First-principles data

Calculations on a sheet of TiSnSe4 with PBE yield a near-Fermi-level density of states (DOS, window half-width ≈ 0.2 eV) of 0.218 states/eV per atom.

With PBEsol, we obtain for corundum-type Mg4Ta2O9 in P-3c1 a V/N of 11 Å³ per atom. Experimentally, it has a volume of 10.82 Å³/atom (diffraction).

With rVV10, we obtain for TiSnS4 in P2/m (remark: without LO-TO splitting) a top zone-centre optical mode of 329 1/cm.

With r2SCAN+rVV10, we obtain for Ag2 Cu7 Ir2 Ni1 in Pmm2, #25 a V/N of 13 Å³ per atom.

Calculations on C1 Si6 Sn1 in R3m, #160 with PBEsol yield a V/N of 19 Å³ per atom.

Calculations on ordered Sn₀.₃₇₅Si₀.₁₂₅Ge₀.₅ in P3m1, #156 ((112̄0) in-plane biaxial strain of -0.5%) with PBE yield a V/N of 28 Å³ per atom.

With LDA, we obtain for InVO2Se2 in P-6m2 a calculated band gap of 0.0 eV.

With r2SCAN, we obtain for Ge2 Si2 V1 W1 in P4/mmm, #123 ((001) in-plane biaxial strain of +2%) a near-Fermi-level density of states (DOS, window half-width ≈ 0.2 eV) of 0.334 states/eV per atom, an energy difference ΔE with respect to the unstrained lattice of 13.13 meV/atom and a mean in-plane stress (negative in compression) of 7.567 GPa.

Calculations on ordered Zn₀.₅Hg₀.₅S in P4̄m2, #115 with PBEsol+D3(BJ) yield a lowest q = 0 optical phonon frequency ν_opt (minus sign if imaginary) of 41.43 1/cm.

Calculations on Ba3 Ge1 S4 in Pm3̄m, #221 (constrained to the Ba₃SnS₄ lattice) with B3LYP yield a calculated band gap of 2.2 eV.

With PBE+D3(BJ), we obtain for trigonal tellurium in P3₁21, #152 ([11̄00] axis strained uniaxially by +2%) an energy difference ΔE with respect to the unstrained lattice of 1.260 meV/atom and a stress along the uniaxial loading direction (positive for tension) of 0.607 GPa.

With PBEsol, we obtain for Sc1 V1 Zn2 in P4/mmm, #123 (ferromagnetic configuration) a near-Fermi-level density of states (DOS, window half-width ≈ 0.4 eV) of 0.892 states/eV per atom, a spin polarization near EF of 0.35 % and a largest local magnetic moment (spin contribution) of 1.282 μB.

With LDA, we obtain for Cu3Zn3OS5 in P3m1 a V/N of 16 Å³ per atom.

With LDA, we obtain for Ca3 Pb1 in Pm3̄m, #221 (remark: doubtful) a near-Fermi-level density of states (DOS, window half-width ≈ 0.2 eV) of 0.303 states/eV per atom.

With PBEsol, we obtain for Cl8 La1 Ta1 in P2, #3 a calculated smallest direct gap of 2.041 eV.

Calculations on tetragonal SRO in I4/mcm, #140 ((001) in-plane biaxial strain of +1.5%) with PBEsol yield a net magnetic moment μ of 0.3 μB per atom. Experimentally, unstrained SrRuO3 (orthorhombic perovskite, Pnma) has a saturation moment per atom of 0.28 μB.

With MACE-MPA-0 (machine-learned potential), we obtain for Pd8Ge3Si in P-6m2 an enthalpy of formation of -0.4 eV atom⁻¹.

Calculations on zinc tin nitride (ZnSnN₂) in P6̄m2, #187 with r2SCAN+D3(BJ)-ATM yield a near-Fermi-level density of states (DOS, window half-width ≈ 0.2 eV) of 0.233 states/eV per atom and a mean carrier speed at the Fermi energy of 2.986 10⁵ m/s.

With RPBE, we obtain for HfZr2Si3C6 in P31m (remark: doubtful) an electron band mass of 0.27 m_0.

Calculations on Hf1 N4 Ti2 Zr1 in Pmm2, #25 with PBEsol yield a near-Fermi-level density of states (DOS, window half-width ≈ 0.2 eV) of 0.273 states/eV per atom.

With PBEsol, we obtain for B1 In1 P1 Sb1 in R3m, #160 a bulk modulus K of 77 GPa.

With SevenNet-0 (machine-learned potential), we obtain for La2ScAlO6 in P4/mcc a V/N of 12 Å³ per atom.

Calculations on I2 K2 Na2 O1 in I4/mmm, #139 with r2SCAN (remark: doubtful: it includes the strain energy of another functional's geometry) yield an enthalpy of formation of -1.5 eV atom⁻¹.

With PBE+D3(BJ), we obtain for a freestanding sheet of ordered TiS₀.₅Se₁.₅ an average nearest-neighbor distance of 2.475 Å, a height difference Δz between the highest and lowest atoms of 8.966 Å, an a of 3.448 Å, a cell length b of 5.972 Å and an average Ti-site bond length (6 nearest neighbors) of 2.513 Å.